Computed values

formula & symmetry & system & measured & functional & remark & result \\
\hline
Pd7Fe2 & Fmmm & - & - & GGA-PBEsol & without LO-TO splitting & top zone-centre optical mode 232 cm-1 \\
MoTiW2S8 & P3m1 & - & - & vdW-DF3-opt1 & - & electronic DOS in a window of about ±0.4 eV centered on the Fermi energy 0.144 states/eV per atom \\
GeSe2 (germanium diselenide) & I-42d & Pt_Ge center, 1 out of 16 & - & r2SCAN meta-GGA & - & cell spin magnetic moment 2 μB; maximum local spin moment 0.514 μB \\
ZnGdAsO(1 0 0) & P4/nmm & thickness t = 3.9 Å & - & r2SCAN meta-GGA & - & electron affinity 3.13 eV \\
AgAlTe2 (silver aluminum telluride) & Pmn21 & - & - & r2SCAN+SOC & doubtful: it includes the strain energy of another functional's geometry & heat of formation -0.35 eV/atom \\
Bi2STeI2 & Pm & isolated sheet, number of layers: 1 & - & HISS+SOC & doubtful & electron affinity 5.50 eV \\
Al3Ga4MgBa2 & C222 & Pb_Ga center (site 3 of 3), 1 out of 12 & - & HSE06 hybrid DFT & - & ΔE_sub 0.13 eV \\
Ti4CO & I41md & - & - & r2SCAN+D3(BJ) & doubtful: it includes the strain energy of another functional's geometry & heat of formation -1.44 eV/atom \\
SbVO4 & I41/a & - & - & PET-MAD-S 1.6 (machine-learned potential) & - & mean atomic volume 11.9 Å3/atom \\
ZrGe2O6 & - & (10-11) thin film, slab thickness of about 12 Å, indexed in the ordered cell, O atoms nearest the surface replaced with Se & - & SOGGA & - & electron affinity 3.75 eV \\
Mo2WS3Se3 & P3m1 & vanadium-on-Mo substitution (next to 3 S and 3 Se), 1 out of 8 & - & r2SCAN+D3(BJ) & - & a 3.240 angstrom; unit cell dimension c 18.78 angstrom; mean dopant-site bond length (CN = 6) 2.409 angstrom; ΔV_atom/V_atom -0.902 % \\
NiCa2C2 & P-3m1 & neutral V_C center, 30-site supercell, all Δμ = 0 relative to the elemental phases & - & GGA-PBEsol & doubtful & defect formation enthalpy ΔHf 1.66 eV \\
Zn3MgO4 & Pmc21 & N_O center (site 1 of 4), 12.5% N doping & - & DFT-LDA & doubtful: the moment doesn't fit the electron count, so bands are partly filled on this k-mesh & cell spin magnetic moment 0.750 μB; maximum local spin moment 0.541 μB \\
Au5Y3 & P-62m & - & - & GGA-PBEsol & without LO-TO splitting & top zone-centre optical mode 166 cm-1 \\
Zn4Au3RhLa2 & P-4m2 & neutral V_Au center (5-fold site), 30 atoms/cell & - & GGA-PBEsol & - & electronic DOS in a window of about ±0.4 eV centered on the Fermi energy 0.599 states/eV per atom \\
Al2NiPt(1 1 0) & Fm-3m & thickness t = 8.4 Å & - & r2SCAN meta-GGA & - & mean NN distance 2.498 angstrom; slab thickness between the outermost nuclei 6.429 angstrom; shortest interatomic distance d_min 2.416 angstrom \\
AlZnZr2 & I4/mmm & Pb_Al center, 1 out of 8 & - & TM & doubtful: it includes the strain energy of another functional's geometry & ΔE_sub 0.53 eV \\
Ba2Se3 & Cmc21 & - & - & GGA-PBEsol & - & mean atomic volume 31.4 Å3/atom \\
Al2GaP3(1 1 0) & C2221 & thickness t = 5.2 Å & - & MACE-MPA-0+D3(BJ) (machine-learned potential) & - & surface energy 1.22 J/m2 \\
Ru2Co3Rh3 & P2/m & - & - & r2SCAN meta-GGA & - & magnetization M 1.19 μ_B/atom \\
Zn2MgP2 & P-3m1 & - & - & HISS & - & calculated direct gap Eg,dir 2.395 eV \\
La6SbTe3S2(0 1 0) & C2/m & thickness t = 6.5 Å & - & HSE06 hybrid DFT & - & electronic DOS in a window of about ±0.2 eV centered on the Fermi energy 0.408 states/eV per atom \\
MoRu3Si2 & - & (110) film, about 8 Å thick (on the ordered crystal's own axes), with Ni for the outermost Ru & - & HSE06 hybrid DFT & - & calculated band gap 0.00 eV \\
double perovskite WNiCa2O6 & - & - & volume = 11.50 Å³/atom (diffraction) & GGA-PBEsol & - & mean atomic volume 11.2 Å3/atom \\